Task: estimate the HSE06@PBE result for CdZnTe2 (space group I-42d, #122).
Answer: calculated smallest direct gap 1.751 eV

Task: estimate the RPBE result for K2NiF4-type dibarium stannate(001) surface (19.8 Å film) (remark: doubtful).
Answer: calculated smallest direct gap 3.055 eV

Task: estimate the vdW-DF-C09 result for a sheet of YOI (space group P4/nmm) (1 layer).
Answer: calculated smallest direct gap 3.955 eV

Task: estimate the RPBE+D3 result for WZ aluminium arsenide(11-20) surface (4.0 Å film).
Answer: calculated smallest direct gap 2.144 eV
Experiment gives bulk AlAs (F-43m) a smallest direct gap of 3.13 eV (Gamma-Gamma).

Task: estimate the r²SCAN result for MgSnO2(010) surface (space group P2_1/m, #11) (7.0 Å film).
Answer: calculated smallest direct gap 2.114 eV

Task: estimate the HSE06 result for AlN (aluminium nitride) (space group Fm-3m, #225).
Answer: calculated smallest direct gap 7.087 eV
In the lab, AlN (F-43m) shows a smallest direct gap of 5.93 eV (film, spectroscopic ellipsometry).

Task: estimate the HSE06@PBE result for 6H-zinc monosulfide(10-10) surface (space group P6_3mc, #186) (7.7 Å film).
Answer: calculated smallest direct gap 2.064 eV
When bulk ZnS (6H, P63mc) is measured, the band gap is 3.84 eV.

Q: What does HSE06@PBE give for a (100) slab of SiO2 (silicon(IV) oxide) (space group I4_1/amd, #141) (5.3 Å film)?
A: The calculated smallest direct gap is 6.147 eV.
Experimentally, bulk SiO2 (P42/mnm) has an optical gap of 8.75 eV (single crystal, 290 K, optical absorption threshold).